Simulation summary

| Compound | Space group | Case | experiment | Functional | Remark | Result |
|---|---|---|---|---|---|---|
| tetragonal Al8CoSc2 | P4/mmm | Ti_Sc, on 1 of 8 sublattice sites | - | r²SCAN | - | substitutional energy 0.3 eV |
| rhombohedral double perovskite TaBiBa2O6 | - | Re_Ta, on 1 of 4 sublattice sites | TaBiBa2O6 (R-3): band gap = 3.2 eV (film, 40 nm, optical absorption) | r2SCAN+rVV10 | doubtful: the run may have ended in a false, metastable or unconverged electronic or spin state | theoretical widest band gap in the vicinity of the Fermi level 0.949 eV; theoretical E_gap (HOMO-LUMO) 0.000 eV |
| rhombohedral SnPt3Ca2 | R-3m | - | - | GGA-PBEsol | - | unit-cell edge length a 5.609 Å; unit cell dimension c 12.90 Å |
| trigonal Ag3Pd2Mg4 | P-3m1 | - | - | r2SCAN+D3(BJ)-ATM | - | formation energy -0.4 eV per atom |